Calculated properties

When Pt4Ag5 (I4/mmm) is calculated with DFT (r2SCAN), the magnetic moment is 0.00 μB per atom.
We ran r²SCAN+rVV10 on Sr3Ge2O7 (I4/mmm) and found that its bulk modulus is 158 GPa.
We ran the study of doping limits (r²SCAN, against HSE06's band edges) on silver thiophosphate (Ag3PS4) (Pmn21) and found that its n-type doping limit below the conduction-band bottom is 1.01 eV.
We ran PBE0 on Zr15O29(TeO3) (P1) and found that its density is 5.87 g/cm³ and its energy above competing phases is 16 meV/atom.
We ran hybrid DFT (HSE06) on NaSr3Be3(BO3)3F4 (R3m) and found that its calculated band gap is 6.77 eV.
When Bi3InSe6 (Pm) is calculated with hybrid DFT (HSE06), the calculated least direct gap is 1.31 eV and the calculated band gap with spin-orbit coupling is 0.59 eV. As measured, Bi1.5In0.5Se3 (alloy, R-3m) has a band gap of 0.6 eV (film, optical).
We ran DFT (r2SCAN) on the (1 1 2) surface of Hf2In (I4/mcm) and found that its work function is 3.96 eV.
We ran DFT (r2SCAN) on Pt3Sn2 (Pnma) and found that its density is 14.58 g/cm³, its energy above competing phases is 83 meV/atom, its cohesive energy is 5.15 eV/atom and its states at Fermi level is 0.28 per eV per atom.
When the (111) surface of Mg2IrAl (F-43m) (another cut) is calculated with DFT (r2SCAN), the surface energy is 1.14 J/m².
We ran r²SCAN+U+rVV10 on BiNiO4 (I41md) and found that its largest atomic moment is 1.17 μB, its magnetisation is 0.17 T and its lead of parallel spins over the best other order is 42 meV per magnetic atom.
When the (0 0 1) surface of Bi3InTa4O16 (P1) is calculated with r²SCAN+rVV10 (remark: from the mean of two faces 0.4 eV apart), the semilocal electron affinity is 2.67 eV and the semilocal ionisation energy is 6.03 eV.
When potassium dihydrogen phosphate (KH2PO4) (P-1) is calculated with r²SCAN+rVV10, the bulk modulus is 32 GPa. In the lab, KH2PO4 (tetragonal, I-42d) shows a bulk modulus of 26.7 GPa (single crystal, 293 K, Reuss value from single-crystal elastic constants).